Calculated properties

The (100) surface of La3GeN (P4/mbm) (10.5 Å film) was studied in HSE06, where its computed energy gap equals 0.00 eV.
the intermetallic Fe3Al4(100) surface (I4/mmm) (4.5-Å-thick slab) was studied in HSE06, where its computed energy gap equals 0.00 eV.
Within r²SCAN, the intermetallic AuHf(001) surface (P4/nmm) (12.5-Å-thick slab) is found to have a computed energy gap of 0.00 eV.
The (110) surface of LiNbOsSn (F-43m) (11.1 Å film) was studied in PBEsol, where its computed energy gap equals 0.00 eV.
the Y4SiAs2Se(100) surface (I-4m2) (5.7-Å-thick slab) was studied in r²SCAN+D3(BJ), where its computed energy gap equals 0.00 eV.
Within HSEsol, the Ga4SiO8(110) surface (C2/m) (8.5-Å-thick slab) is found to have a computed energy gap of 3.87 eV.
the Ga4AlP3As2(11-20) surface (R3m) (3.9-Å-thick slab) was studied in r²SCAN, where its computed energy gap equals 2.15 eV.
A sheet of NbNi2Te2Se (P21/m) (2 layers) was studied in r²SCAN+D3(BJ), where its computed energy gap equals 0.00 eV.
The (100) surface of Y2ZrP3 (I4/mmm) (3.9 Å film) was studied in HSEsol+SOC, where its computed energy gap equals 0.00 eV.
Within HSE06, intermetallic Sc3Rh2In3 (P-62m) is found to have a computed energy gap of 0.00 eV.
The (10-10) facet of Hf2VC3 (hafnium vanadium carbide) (P-3m1) (5.5-Å-thick slab) was studied in HSE06, where its computed energy gap equals 0.00 eV.
Pb2Sn2STe3 (C2/m) was studied in PBE0, where its computed energy gap equals 1.03 eV.
intermetallic Ti4MoBi (C2/m) was studied in r²SCAN+SOC, where its computed energy gap equals 0.00 eV.
In experiments on PtO2 (P-3m1), the band gap is 1.3 eV (film, optical). the β-platinum dioxide(110) surface (6.4-Å-thick slab) was studied in HSE12, where its computed energy gap equals 1.07 eV.
Within r²SCAN, Fe3AuN (iron gold nitride) (Pm-3m) is found to have a computed energy gap of 0.00 eV.
The (10-11) facet of SrMn2F6 (strontium manganese fluoride) (P-31m) (3.5-Å-thick slab) was studied in HSE06, where its computed energy gap equals 4.50 eV.